| compound | symmetry | system | method | remark | result | observed |
|---|---|---|---|---|---|---|
| rh-In2O3 | - | - | DFT (r2SCAN) | - | density 7.23 g/cm³; energy relative to competing phases 21 meV per atom; E_coh 4.49 eV per atom | density 7.311 g/cm³ (hexagonal); In2O3 (Ia-3): cohesive energy 4.46 eV per atom (heats of formation) |
| V2MoRu | #225 | - | r2SCAN+rVV10 | - | bulk modulus B0 265 GPa | - |
| Ba3SrTi4O12 | #107 | - | r2SCANh | - | magnetic moment 0.00 Bohr magnetons per atom | - |
| Ag2HgGeSe2S2 | #5 | - | DFT (r2SCAN) | - | atomic volume 24.6 Å^3/atom | - |
| Sc2Mg3Ru | #123 | - | DFT (r2SCAN) | - | magnetic moment 0.00 Bohr magnetons per atom | - |
| Ba4SbCl5 | #31 | - | DFT (r2SCAN) | - | calculated bandgap 1.33 eV | - |
| CuAu3 | #139 | - | DFT (r2SCAN) | - | bulk modulus B0 155 GPa | - |
| In2AlN3 | #36 | interstitial lithium atom | DFT (r2SCAN) | may include the filling of a band | binding energy Eb of one inserted Li atom -0.75 eV; voltage for inserting one lithium atom -0.75 V | - |
| white tin (Sn) | - | - | DFT (r2SCAN) | - | density 7.15 g/cm³; E_coh 3.13 eV per atom; DOS at the Fermi level 0.437 per eV per atom | density 7.31 g/cm³ (white tin (tetragonal)), cohesive energy 3.12 eV per atom (0 K) |
| MoCr2 | #227 | - | DFT (r2SCAN) | - | bulk modulus B0 273 GPa | - |
| Li6Ni7 | R-3m | - | DFT (r2SCAN) | the magnetic order is undecided | magnetic moment 0.00 Bohr magnetons per atom | - |
| LiAg7Ta4Nb4O24 | #107 | - | hybrid DFT (HSE06) | - | enthalpy of formation -2.08 eV per atom | - |
| Li5Sr2Pd5 | #47 | - | DFT (r2SCAN) | - | bulk modulus B0 55 GPa | - |
| Zn3N4Se | #31 | - | DFT (r2SCAN) | - | calculated bandgap 1.82 eV | - |
| LiRhIn2 (111) surface | #225 | - | DFT (r2SCAN) | - | workfunction 3.59 eV | - |
| SnS2 | #227 | - | DD-r2SCANH with spin-orbit coupling | - | calculated bandgap 2.46 eV | SnS2 (P-3m1): band gap 2.1 eV (n-type) |
| Li3AlGeO5 | #33 | - | hybrid DFT (HSE06) | - | calculated bandgap 6.08 eV | - |
| SrNiGe (001) surface | #62 | slab: large | DFT (r2SCAN) | - | meta-GGA (r2SCAN) adsorption energy for *H -0.29 eV; CO adsorption energy (r2SCAN) -0.56 eV; ΔE(H*) − ΔE(CO*) computed with r2SCAN 0.27 eV | - |
| BaSrZnWO6 | #216 | - | r2SCAN+rVV10 | - | magnetic moment 0.00 Bohr magnetons per atom | - |
| AgSbSO2F6 | #14 | - | hybrid DFT (HSE06) | - | calculated bandgap 4.29 eV | - |
| Bi4MnFe3O12 | P1 | - | r2SCAN+rVV10 | - | enthalpy of formation -1.58 eV per atom | - |
| IrPS | #198 | - | r2SCAN+rVV10 | - | enthalpy of formation -0.89 eV per atom | - |
| G-phase Ti6Ni16Ge7 | - | - | DFT (r2SCAN) | - | Fermi velocity (RMS average) 1.80 10⁵ m/s; plasma frequency along the a axis 1.99 eV; intraband plasma frequency for b-axis polarisation 1.99 eV; plasma energy along the c direction 1.99 eV | - |
| Ruddlesden-Popper K3Zn2F7 | - | - | hybrid DFT (HSE06) | - | atomic volume 14.8 Å^3/atom | volume 14.54 Å³/atom (diffraction) |